DFT results

With isotropic Eliashberg theory in PBEsol, we obtain for Ti2CN [R-3m] a superconducting transition temperature from isotropic Eliashberg theory of 1.3 K. Calculations on Sr2YCu3O7 [Pmmm] with r²SCAN yield a maximum on-site magnetic moment of 0.38 μB, a saturation magnetisation μ_0M_s of 0.00 T, an absolute spin polarisation at the Fermi level of 0.0 % and an energy advantage of parallel spin alignment over the best alternative arrangement of -19 meV per magnetic atom. As measured, SnSe (Pnma) has a band gap of 0.9 eV (orthorhombic GeS type). With r²SCAN, we obtain for α-tin selenide a computed band gap of 1.02 eV. Calculations on syngenite (K2Ca(SO4)2·H2O) with the static χ⁽²⁾, static, by perturbation theory yield a max. static d_eff (all polarizations parallel) of 0.00 pm/V and a static powder d_eff of 0.00 pm/V. With r²SCAN+rVV10, we obtain for LuIn4P5S20 [C2] a static relative permittivity of 9.2. With r²SCAN+rVV10, averaged at 300 K, we obtain for Cs2AgAuBr6 [I4/mmm] a ⟨mh*⟩ of 0.34 m0. Calculations on Na4InBr5 [I4/m] with vdW-DF-cx yield a formation enthalpy of -1.40 eV atom⁻¹. Calculations on PtPoTe [P-3m1] with r²SCAN+rVV10 yield a magnetization M of 0.00 μ_B/atom.